Computed values

[r2SCAN meta-GGA] SrFe2S4 (space group I4/m) (remark: without LO-TO splitting): highest optical phonon frequency at Γ = 397 cm^-1
[DFT (PBEsol)] Cu3PS4 (space group Pmn21), ε_biax = -1.6% in the (001) plane (remark: without LO-TO splitting): highest optical phonon frequency at Γ = 505 cm^-1; vs measured: unstrained Cu3PS4 (Pmn21): highest zone-centre phonon 539 cm⁻¹ (298 K, A' mode, IR and Raman)
[DFT (PBEsol)] LaY2Ga (space group P4/mmm) (remark: without LO-TO splitting): highest optical phonon frequency at Γ = 153 cm^-1
[MACE-MPA-0 (machine-learned potential)] LiCuGa2O4 (space group P-6m2) (remark: without LO-TO splitting): highest optical phonon frequency at Γ = 856 cm^-1
[DFT-LDA] ZrNb3C4 (space group Pm-3m) (remark: without LO-TO splitting): highest optical phonon frequency at Γ = 663 cm^-1
[DFT (PBEsol)] LuO2 (space group C2/m) (remark: without LO-TO splitting): highest optical phonon frequency at Γ = 895 cm^-1
[optB88-vdW] PdSe2Br6 (space group P-1) (remark: without LO-TO splitting): highest optical phonon frequency at Γ = 254 cm^-1
[HISS] AlNb2W3 (space group P4/mmm) (remark: without LO-TO splitting): highest optical phonon frequency at Γ = 352 cm^-1
[rVV10] monoclinic NO2 (space group P21/c), at a pressure of 6 GPa (remark: without LO-TO splitting): highest optical phonon frequency at Γ = 1706 cm^-1; vs measured: NO2 (Im-3) at ambient pressure: highest zone-centre phonon 1724 cm⁻¹ (Raman)
[DFT (PBEsol)] CsSnH (space group Ama2) (remark: without LO-TO splitting): highest optical phonon frequency at Γ = 1522 cm^-1
[r2SCAN meta-GGA] KRbI2O6 (space group Pm) (remark: without LO-TO splitting): highest optical phonon frequency at Γ = 800 cm^-1
[r2SCAN meta-GGA] CsKSb2SSe3 (space group P1), ε_biax = -2.25% in the (001) plane (remark: without LO-TO splitting): highest optical phonon frequency at Γ = 321 cm^-1
[r2SCAN meta-GGA] NbAu5 (space group Cmmm) (remark: without LO-TO splitting): highest optical phonon frequency at Γ = 164 cm^-1
[PET-OMAD-S (machine-learned potential)] Zr6Al2GaC3 (space group C2/m), ε_biax = -3% in the (001) plane (remark: without LO-TO splitting): highest optical phonon frequency at Γ = 638 cm^-1
[r2SCAN meta-GGA] VRuPt2 (space group P4/mmm), in the unit cell of VFePt2 (remark: without LO-TO splitting): highest optical phonon frequency at Γ = 233 cm^-1
[r2SCAN+D3(BJ)] SiSSe (space group C2/m), ε_biax = -3% in the (001) plane (remark: without LO-TO splitting): highest optical phonon frequency at Γ = 592 cm^-1
[MACE-MPA-0+D3(BJ) (machine-learned potential)] InGa5As6 (space group P3m1), in the unit cell of InGa5P6 (remark: without LO-TO splitting): highest optical phonon frequency at Γ = 297 cm^-1
[DFT (PBEsol)] Na2HgSiS4 (space group I-42m), in the unit cell of Ag2HgSiS4 (remark: without LO-TO splitting): highest optical phonon frequency at Γ = 544 cm^-1
[PET-OMat-S (machine-learned potential)] MgSnO3 (space group P21/m) (remark: without LO-TO splitting): highest optical phonon frequency at Γ = 679 cm^-1
[DFT (PBEsol)] Ti5Te (space group Cmmm), at 12 GPa (remark: without LO-TO splitting): highest optical phonon frequency at Γ = 296 cm^-1
[HSE06 hybrid DFT] Ba3PdAs4 (space group Immm) (remark: without LO-TO splitting): highest optical phonon frequency at Γ = 233 cm^-1
[SevenNet-0 (machine-learned potential)] AgGaSnO4 (space group I-4) (remark: without LO-TO splitting): highest optical phonon frequency at Γ = 707 cm^-1
[DFT (PBEsol)] CaScCu2Si2 (space group P-3m1), on the lattice of CaScCu2Ge2 (remark: without LO-TO splitting): highest optical phonon frequency at Γ = 317 cm^-1
[DFT (PBEsol)] tetragonal PbTiO3 (space group P4mm), +0.75% shear, axes [001] and [100] (remark: without LO-TO splitting): highest optical phonon frequency at Γ = 677 cm^-1; vs measured: unstrained PbTiO3 (tetragonal perovskite, P4mm): highest zone-centre phonon 626.8 cm⁻¹ (ceramic, 300 K, unpolarised Raman)